{"formula": "TiTaB2", "sg": "R-3m", "xc": "r2SCAN", "N(E) within ~0.2 eV of EF [states/eV per atom]": 0.336, "average band velocity magnitude at EF [10⁵ m/s]": 7.273}
{"formula": "Ta6MnCoC8", "sg": "C2/m", "case": "+2% biaxial strain in the (100) plane", "xc": "MACE-MPA-0 (machine-learned potential)", "atomic volume [A^3/atom]": 10}
{"formula": "NaAs", "sg": "P4/mmm", "xc": "PET-MAD-S 1.6 (machine-learned potential)", "atomic volume [A^3/atom]": 20}
{"formula": "ordered Ga1.5Al0.5O3", "sg": "Cm", "case": "-0.5% biaxial strain in the (010) plane", "xc": "MACE-MPA-0+D3(BJ) (machine-learned potential)", "strain energy [meV/atom]": 0.584, "direction-averaged in-plane stress σip (positive for tension) [GPa]": -1.827}
{"formula": "Ta4RuAl11", "sg": "C222", "xc": "PBE", "N(E) within ~0.4 eV of EF [states/eV per atom]": 0.407}
{"formula": "W2MoReS8", "sg": "Pm", "xc": "rev-vdW-DF2", "formation energy [eV per atom]": -0.8}
{"formula": "tetragonal BaTiO3", "sg": "P4mm", "case": "+1.2% uniaxial strain along [110]", "xc": "PBEsol", "atomic volume [A^3/atom]": 13, "measured": "unstrained BaTiO3 (P4mm): volume 12.81 Å³/atom (298 K, diffraction)"}
{"formula": "TlInN2", "sg": "P3m1", "case": "+2% biaxial strain in the (10-10) plane, other dimensions held", "xc": "PET-MAD-S 1.6 (machine-learned potential)", "strain energy [meV/atom]": 10.46, "direction-averaged in-plane stress σip (positive for tension) [GPa]": 4.834}